Compound	Symmetry	observed	Functional	Remark	Result
Co2WCl7	Pm	-	r2SCAN+U	the magnetic order is undecided	net magnetization 0.60 μB per atom
CsTiBr₃	P6̄m2	-	r2SCAN+rVV10	-	formation energy per atom -1.69 eV per atom
SrHf₃O₇	Cm	-	DFT (r2SCAN)	-	mean atomic volume 12.8 A^3/atom
Na₂AgSb	Cmcm	volume 26.50 Å³/atom (diffraction)	r2SCAN+rVV10	-	mean atomic volume 25.6 A^3/atom